First-principles data

compound	space group	case	functional	remark	result	experimental value
TaRh$_{2}$	Cmcm, No. 63	biaxial ε$_{∥}$ = -3.6%, (010) plane	hybrid DFT (HSE06)	-	average DOS within approximately ±0.2 eV of the Fermi level 0.482 states/eV per atom; strain energy per atom 53.28 meV atom⁻¹; average in-plane normal stress (+ tensile, − compressive) -15.93 GPa	-
Al$_{6}$As$_{5}$Sb	Pmm2, No. 25	-	DFT (PBEsol)	-	min. optical phonon freq. at Γ (imag. as negative) 55.64 1/cm	-
HfPtSe$_{3}$Te	P3m1, No. 156	-	rVV10	-	c$_{33}$ 35.81 GPa; c$_{44}$ 13.25 GPa; ν$_{VRH}$ 0.254	-
Cs$_{2}$CoRhS$_{4}$	Imm2, No. 44	-	DFT (PBEsol)	-	calculated energy gap 0.0 eV	-
CsCa4As3	P4/mmm	-	PBE0	-	calculated minimum direct band gap 2.161 eV	-
Al$_{3}$GaS$_{2}$Se$_{4}$	Cm, No. 8	-	vdW-DF3-opt2	doubtful: it includes the strain energy of another functional's geometry	excess enthalpy over a mechanical mixture of I41md Ga$_{2}$SSe$_{2}$ and I41md Al$_{2}$SSe$_{2}$ 2.122 meV atom⁻¹	-
Mo$_{6}$RhAg	Pm-3, No. 200	-	DFT (PBEsol)	-	bulk modulus B$_{0}$ 263 GPa	-
ordered InP$_{0.75}$As$_{0.25}$	P3m1, No. 156	uniaxially strained by +0.8% along [0001]	PBEsol+D3	-	calculated minimum direct band gap 0.392 eV	-
AgPbSeF	P4/nmm, No. 129	biaxial ε$_{∥}$ = -1%, (001) plane	DFT (r2SCAN)	-	static dielectric constant κ 85	-
SrPtCu	P-6m2, No. 187	in the SrPtZn lattice	r2SCAN+SOC	-	average DOS within approximately ±0.2 eV of the Fermi level 0.380 states/eV per atom; average Fermi velocity 6.635 10⁵ m/s	-
argutite (germanium(IV) oxide)	-	uniaxially strained by +1% along [110]	r2SCAN-L	-	mean atomic volume 10 Å³/atom	unstrained GeO2 (P42/mnm): volume 9.26 Å³/atom (diffraction)
RbCrF6	R-3	-3.6% biaxial strain in the (0001) plane	r2SCAN+SOC	-	calculated energy gap 0.4 eV	-
Zn$_{3}$S$_{2}$Te	Imm2, No. 44	-	DFT (PBEsol)	-	calculated minimum direct band gap 1.144 eV	-
CsKCd2SPo2	Cm	+3.6% biaxial strain in the (001) plane	r2SCANh	-	calculated minimum direct band gap 1.780 eV; strain energy per atom 8.865 meV atom⁻¹; average in-plane normal stress (+ tensile, − compressive) 1.023 GPa	-
LaPdGa$_{2}$Si	Imm2, No. 44	-	r2SCAN+SOC	-	average DOS within approximately ±0.2 eV of the Fermi level 0.247 states/eV per atom	-
K$_{6}$B$_{2}$Sb$_{2}$AsP	P1, No. 1	-	DFT (PBEsol)	-	bulk modulus B$_{0}$ 16 GPa	-
HfTe	I41md	+6.75% shear strain between [110] and [001]	DFT (r2SCAN)	-	strain energy per atom 16.88 meV atom⁻¹; shear stress 3.542 GPa	-
gamma-CuBr	F-43m	at 2 GPa	hybrid DFT (HSE06)	-	calculated energy gap 2.2 eV	CuBr (cubic, F-43m) at ambient pressure: band gap 2.94 eV (300 K, direct)
Ag$_{2}$ZnBr$_{4}$	I-4, No. 82	-	hybrid DFT (HSE06)	-	electron effective mass 0.31 m_e	-
Al$_{2}$NP	P-4m2, No. 115	-	DFT (PBEsol)	doubtful	electron-phonon resistivity at 300 K 52 μΩ cm	-
alpha-PbO2-type tin(IV) oxide	Pbcn, No. 60	+5.4% shear deformation between [010] and [100]	MACE-MPA-0+D3(BJ) (machine-learned potential)	-	strain energy per atom 12.24 meV atom⁻¹; shear stress 6.016 GPa	-
IrIn$_{6}$	P4/mmm, No. 123	biaxial ε$_{∥}$ = +3%, (110) plane	r2SCAN+SOC	-	average DOS within approximately ±0.2 eV of the Fermi level 0.450 states/eV per atom	-
aluminum orthoniobate	Pnc2, No. 30	-	SevenNet-0 (machine-learned potential)	without LO-TO splitting	highest phonon wavenumber at q = 0 (without LO–TO splitting) 828 1/cm	-
MgIn$_{2}$SiN$_{4}$	I-42m, No. 121	-	DFT (PBEsol)	-	min. optical phonon freq. at Γ (imag. as negative) 142.7 1/cm; one-third of the trace of the high-frequency dielectric tensor 6.070; n$_{∞}$ (orientational average) 2.464	-